Formula  Symmetry  System  Theory  Remark  Result  experiment
UO  Fm-3m  -  optB86b-vdW  -  lattice constant a 4.834 Å  a = 4.92 Å (NaCl type, 298 K)
rock salt OSr  Fm-3m, #225  -  r2SCANh  of the electrons alone, at long wavelengths  refractive index 1.84; birefringence 0.000  refractive index 1.87 (at 589.3 nm, 293 K)
yttrium iron garnet (Fe5O12Y3)  -  -  r²SCAN  -  lattice constant a 12.414 Å  a = 12.376 Å (garnet, 0 K)
Heusler CuRh2Sn  Fm-3m, #225  on the r2SCAN structure  RPA  from white Sn  formation energy -0.44 eV per atom  -
GdPt2  Fd-3m, #227  -  r2SCAN, corrected for spin-orbit coupling  -  formation energy -1.13 eV per atom  formation enthalpy -299.9 kJ/mol (powder, direct synthesis calorimetry)
alpha-Ti  -  -  B3LYP  -  Debye temperature 501 K  Debye temperature 425 K (calorimetric, from low-temperature specific heat, critically selected value)
ilmenite NiO3Ti  -  -  PBE+U  -  spin moment of Ni 1.71 μB  ordered moment 2.25 μB (ilmenite, for Ni)
LaP12Ru4  Im-3, #204  -  vdW-DF2  -  net magnetic moment 0.00 μB per atom  -